First-principles data

Within SevenNet-0 (machine-learned potential), Mg1 O6 Sn2 Zn1 [R3, #146] is found to have a mean atomic volume of 11.8 A^3/atom. Cu1 Mg1 Zn1 [Imma, #74] (+3% strain applied along the [100] axis) was studied in GGA-PBEsol, where its mean atomic volume equals 15.0 A^3/atom. Within PET-OMAD-S (machine-learned potential), Ge1 S3 Sn4 Te2 [R3m, #160] is found to have a mean atomic volume of 25.3 A^3/atom. Within GGA-PBEsol, Al1 In7 P3 Sb5 [P3m1, #156] is found to have a mean atomic volume of 30.0 A^3/atom. TiO2 [P3121] was studied in GGA-PBE, where its mean atomic volume equals 20.1 A^3/atom. Experimentally, TiO2 (P42/mnm) has a volume of 10.40 Å³/atom (diffraction). Within PET-MAD-S 1.6 (machine-learned potential), ZrTaN2 [P-6m2] (-2.25% uniaxial strain along [11-20]) is found to have a mean atomic volume of 11.0 A^3/atom. Within rVV10, Al1 B3 N4 [Imm2, #44] is found to have a mean atomic volume of 10.3 A^3/atom. Within PBE+D3(BJ), V3S4Se2 [P-3m1] (+1% uniaxial strain along [11-20]) is found to have a mean atomic volume of 17.1 A^3/atom. AlB5N3P3 [Amm2] was studied in DFT-LDA, where its mean atomic volume equals 12.3 A^3/atom. Ti1 V1 [Cmmm, #65] was studied in GGA-PBE, where its mean atomic volume equals 15.2 A^3/atom. Within PET-MAD-S 1.6 (machine-learned potential), HgSTe4 [Pmmn] (at 3 GPa) is found to have a mean atomic volume of 27.6 A^3/atom. Within r²SCAN, silver sulfide [Pn-3m, #224] is found to have a mean atomic volume of 26.0 A^3/atom. Experimentally, Ag2S (P21/c) has a volume of 17.97 Å³/atom (diffraction). PbCd2SeTe2 [Cm] was studied in SevenNet-0 (machine-learned potential), where its mean atomic volume equals 37.2 A^3/atom. Al1 Ga1 In2 Sb4 [P3m1, #156] (-2.4% isotropic strain within the (0001) plane) was studied in GGA-PBEsol, where its mean atomic volume equals 30.6 A^3/atom. Within PET-MAD-S 1.6+D3(BJ) (machine-learned potential), C3 Pb1 Si2 [Imm2, #44] is found to have a mean atomic volume of 12.5 A^3/atom. Cu5 In3 O4 [Cm, #8] (at p = 4.5 GPa) was studied in MACE-MPA-0 (machine-learned potential), where its mean atomic volume equals 15.4 A^3/atom.